Calculated properties

| compound | symmetry | case | method | result |
|---|---|---|---|---|
| Ca3GaO | Pm-3m | (210) surface | r2SCAN | surface energy 0.95 J/m² |
| BaTa2MoO6 | P-62m | - | r2SCAN | ΔE_f -2.77 eV/atom |
| Hf5CN4 | #166 | - | r2SCAN | shear modulus of elasticity 177 GPa; tensile modulus 437 GPa |
| cation-ordered orthorhombic ZnTiN2 | - | - | HSE06 | total magnetic moment per atom 0.00 μ_B/atom |
| Al3SbTe2 | #156 | - | HSE06 | theoretical E_g 1.28 eV |
| SrY2Zr6N9 | #12 | element: Sr | r2SCAN, harmonic | frequency of the lowest-lying optic mode at the Brillouin-zone centre (r²SCAN, imaginary taken as negative) 127 1/cm; r2SCAN frequency of the highest-lying Γ phonon before the LO-TO correction 536 1/cm; lowest r2SCAN phonon frequency at zone-boundary points q = G/2 (negative if imaginary) 86 1/cm; most negative vibrational frequency with the r2SCAN meta-GGA (0 if all frequencies are real) 0 1/cm; r²SCAN maximum phonon frequency ω_max 570 1/cm; mode-averaged phonon frequency ω_avg from the r2SCAN meta-GGA 321 1/cm |
| TcTe7S4O27F | P1 | - | r2SCAN+rVV10 | theoretical E_g 2.43 eV |
| hexagonal Ni2P | - | pH: 7 | a Pourbaix diagram (r2SCAN, with tabulated energies of ions and oxides) | ΔG_pbx (pH 7, 0 V) 0.38 eV/atom; atomic fraction lost to dissolution or gas evolution at pH 7 and 0 V (excluding O and H) 33 %; volume ratio of oxygen-containing solid products to the parent phase at pH 7 and 0 V 0.0 |
| Pd2Cu | #194 | - | r2SCAN | total magnetic moment per atom 0.00 μ_B/atom |
| NiTi7V7O24(PO4) | #1 | - | r2SCAN+U | bulk modulus B_0 134 GPa |
| CsNb6W3Si18N36 | P-6m2 | - | r2SCAN | theoretical E_g 0.00 eV |
| Si4B4O7N4H2 | #5 | - | r2SCAN | atomic volume 12.1 A^3/atom |
| NaCaAlAs2 | #36 | - | r2SCAN+rVV10 | ΔE_f -0.91 eV/atom |
| SnGe17As2 | I-4 | - | r2SCAN+rVV10 | ΔE_f 0.01 eV/atom |
| MgCdGe2N4 | #4 | - | HSE06+D3 | atomic volume 12.1 A^3/atom |
| Ba6Ga10Al2O23(O2) | #5 | - | r2SCAN | depth of the hole polaron level 2.97 eV; STH binding energy 1.39 eV |